Ba3Ti2ZrO9 [Cmmm]
functional: r²SCAN
ΔHf: -3.5 eV atom⁻¹

ReTaS2Se2 [P3m1]
functional: PBE+D3(BJ)
ΔHf: -0.6 eV atom⁻¹

Zn3CdO4 [Cm]
functional: GGA-PBE
remark: doubtful: it includes the strain energy of another functional's geometry
ΔHf: -1.3 eV atom⁻¹

HfSi3O8 [C2/m]
functional: r²SCAN
remark: doubtful: it includes the strain energy of another functional's geometry
ΔHf: -3.0 eV atom⁻¹

ZrNbO4 [P-4m2]
functional: GGA-PBEsol
ΔHf: -3.0 eV atom⁻¹

Nb2TeC [Imm2]
functional: r²SCAN
remark: doubtful: it includes the strain energy of another functional's geometry
ΔHf: -0.1 eV atom⁻¹

Si4C3Ge [P-43m]
functional: PW91
remark: doubtful: it includes the strain energy of another functional's geometry
ΔHf: 0.2 eV atom⁻¹

L12 Cu3Fe [Pm-3m]
functional: optB88-vdW
remark: not the ground state
ΔHf: 0.2 eV atom⁻¹

Ta2PbLi2O7 [I4/mmm]
functional: GGA-PBE
remark: doubtful: it includes the strain energy of another functional's geometry
ΔHf: -2.5 eV atom⁻¹

Al3ZnNi3Fe [P4mm]
functional: GGA-PBE
ΔHf: -0.5 eV atom⁻¹

SnSi2 [P6/mmm]
functional: PW91
ΔHf: 0.5 eV atom⁻¹

PtMoSe4 [P-6m2]
functional: PET-MAD-S 1.6 (machine-learned potential)
remark: doubtful: it includes the strain energy of another functional's geometry
ΔHf: -0.3 eV atom⁻¹

AlCu3 [Pmmm]
functional: DFT-LDA
remark: doubtful: it includes the strain energy of another functional's geometry
ΔHf: -0.2 eV atom⁻¹
expt.: AlCu3 (phase not stated): formation enthalpy -16.8 kcal/mol (298 K)

copper(II) chloride [R-3m]
functional: PBE+D4
ΔHf: -0.5 eV atom⁻¹
expt.: CuCl2 (C2/m): formation enthalpy -220.1 kJ/mol (298 K)

NaLaS2 [R-3m]
functional: GGA-PBEsol
ΔHf: -1.9 eV atom⁻¹

BiSbTe3 [Pmc2_1]
functional: r²SCAN+rVV10
remark: doubtful: it includes the strain energy of another functional's geometry
ΔHf: -0.1 eV atom⁻¹

SrMgI4 [R-3m]
functional: PET-MAD-S 1.6 (machine-learned potential)
ΔHf: -1.5 eV atom⁻¹

TaNb4N5 [I4/mmm]
functional: PET-OMat-S (machine-learned potential)
ΔHf: -1.0 eV atom⁻¹

InGaZnO4 [Imma], started as Imma (form 1)
functional: GGA-PBE
remark: doubtful: it includes the strain energy of another functional's geometry
ΔHf: -1.6 eV atom⁻¹

ScGe2SbTe5 [P3m1]
functional: r²SCAN
remark: doubtful: it includes the strain energy of another functional's geometry
ΔHf: -0.4 eV atom⁻¹

Zn3Cd2O5 [R3m]
functional: PBE+D3(BJ)
remark: doubtful: it includes the strain energy of another functional's geometry
ΔHf: -1.2 eV atom⁻¹

MoMnZnAl9 [P-6m2]
functional: SevenNet-0 (machine-learned potential)
ΔHf: -0.2 eV atom⁻¹

lutetium phosphate [P2_1/c]
functional: GGA-PBE
remark: doubtful: it includes the strain energy of another functional's geometry
ΔHf: -2.8 eV atom⁻¹
expt.: LuPO4 (I41/amd): formation enthalpy -1956 kJ/mol (powder, 298.15 K, oxide-melt solution calorimetry)

wurtzite gallium nitride
functional: GGA-PBEsol
ΔHf: -0.6 eV atom⁻¹
expt.: formation enthalpy -160 kJ/mol